Computed values

ZrPtGa in P-62c, r2SCAN structure by GGA-PBEsol -> average Fermi velocity 2.54 ×10⁵ m/s
amorphous gallium zinc oxide with an atomic Ga:Zn ratio of 1:2, Zn atom (bonded to 4 O; 3.33 Å from the defect) at an O vacancy holding two H (charge +2; as one H on metal and a hydroxyl; the missing O was bonded to 1 Ga and 3 Zn; nearest metals Ga at 1.9 Å, Zn at 1.9 Å, Zn at 2.1 Å, Zn at 2.8 Å and Zn at 3.3 Å) by r²SCAN (remark: such values missed their lab check; a learned potential made the glass; the sign means little, as η is near 1) -> zinc-67 quadrupolar coupling C_Q 17.2 MHz, η_Q 0.94
VOCl₃ + BH₃ → VH(BH₂O)Cl₃ (addition, gas phase) by ωB97X-D3(BJ) -> q(V) (Hirshfeld, reactant 1) 0.45 e, d(B–H) of the reacting bond in the second reactant 1.20 angstrom, B-H Mayer BO (reacting bond, reactant 2) 0.98, Hirshfeld charge of the boron atom in the second reactant 0.18 e
Zr₂Al in I4/mcm, No. 140 by RPBE -> lattice parameter a 6.9035 angstrom, c 5.4195 angstrom [experiment: a = 6.854, c = 5.501 Å (powder, X-ray diffraction)]
gaseous GeMe3I⁻, doublet, in loosely held pieces, anion of: iodotrimethylgermane by ωB97X-D3(BJ) -> Hirshfeld partial charge on germanium 0.23 e, Hirshfeld partial charge on iodine -0.79 e, Hirshfeld spin density on Ge 0.71, Hirshfeld spin density on I 0.00
Ir(111) + 7.9 S/nm² (adsorbed on the bare surface), simulation cell with a 0.76 nm² cross-section parallel to the surface by r2SCAN+rVV10 -> broken back-bond count per simulation cell 0.0
amorphous Si₃N₄ surface with 4.3 NH₂ nm⁻² and 4.3 NH nm⁻², reaction N-H* + Hf(MeCp)2Me2 → N-Hf(MeCp)2Me* + CH4 (Hf(MeCp)2Me2 = dimethylbis(methylcyclopentadienyl)hafnium) at a full inhibitor layer of acetylacetone (enol) (bound by Hacac + NH2* → C5H7O2* + NH3; 3.4 per nm²), less one molecule per cell,, lateral cell area 1.16 nm², under 10 Pa of gas by transition-state theory on rev-vdW-DF2//r2SCAN+rVV10 (remark: not checked against measurements; a spectator ligand has slipped on or left its metal; its edge-sharing tetrahedra may be unusually reactive; one patch of a glass that a learned potential made; the slab has a lower form; with estimated vibrations) -> common logarithm of the rate coefficient for the reverse process (per second) at 250 °C 6.5
boron nitride (BN) in F4̄3m, No. 216, Mg in an interstitial position by r2SCAN with HSE06 band edges (remark: a lower state may be missing; such peaks were too low in GaN) -> emission maximum assuming radiative hole capture by a center of charge +1 2.30 eV
gas-phase dissociative electron attachment e⁻ + SnH2(OMe2) → SnH(OMe2) + H⁻ by B2GP-PLYP-D3(BJ)//ωB97X-D3(BJ) (remark: not checked against measurements) -> reaction threshold energy from thermochemistry at 0 K 2.15 eV
the gas-phase dissociative ionization e⁻ + HNEt2 → CH3CHNHCH2CH3⁺ + H + 2 e⁻, parent molecule: diethylamine by CCSD(T)//ωB97X-D3(BJ) -> reaction threshold energy from thermochemistry at 0 K 9.08 eV
amorphous InGaZnO4, Zn atom (bonded to 4 O; 3.08 Å from the defect) at interstitial H (charge +1; as a hydroxyl; nearest metals Ga at 2.3 Å, In at 2.6 Å, Ga at 2.6 Å, Zn at 2.7 Å and Ga at 2.9 Å) by r²SCAN (remark: such values missed their lab check; a learned potential made the glass) -> zinc-67 quadrupolar coupling C_Q 20.1 MHz, η_Q 0.36
Ti substituting for Al at the (101)[010] symmetric tilt grain boundary in θ-CuAl₂, areal solute density 1.08 atoms/nm² by GGA-PBEsol (remark: not checked against measurements; a lower structure of the clean boundary exists) -> lowest segregation energy relative to the same kind of site in bulk CuAl₂ (negative if bound) -0.09 eV
gas-phase dissociation CF3CH=CF2⁻ → CF3CCF2 + H⁻, parent molecule: 1,1,3,3,3-pentafluoropropene by ωB97M-V//ωB97X-D3(BJ) (remark: not checked against measurements) -> dissociation energy D_0 4.35 eV
MoCl₅ on C₂H₅-precovered Mo(110) (3.6 C₂H₅/nm²), 1.12 nm² of surface per periodic cell by r2SCAN+rVV10//rev-vdW-DF2 (remark: the same calculation in rev-vdW-DF2 missed its lab check on clean surfaces; the layer rearranges into a higher form than its reference, and a lower one may exist; it may split as it lands; an adsorbed state may be short-lived) -> adsorption energy penalty vs. the clean surface (positive = weaker binding) 0.75 eV
a-In–Ga–Zn–O with cation ratio In:Ga:Zn = 1:1:2, O atom (bonded to 4 Zn at 1.90 to 2.05 Å), pristine, quenched model 5 by r²SCAN (remark: such values missed their lab check; a learned potential made the glass) -> oxygen-17 quadrupolar coupling C_Q -0.83 MHz, η_Q 0.63
one Mn atom on a free-standing octahedral (1T) ZrS₂ monolayer missing one S atom from its upper face, adsorbed from above, 47-atom sheet supercell by r2SCAN+rVV10 (remark: the spin state depends on the k-mesh) -> top filled electronic level, measured from the vacuum level on the side where the atom sits -5.11 eV, energy of the lowest unoccupied state referenced to the atom-side vacuum level -4.91 eV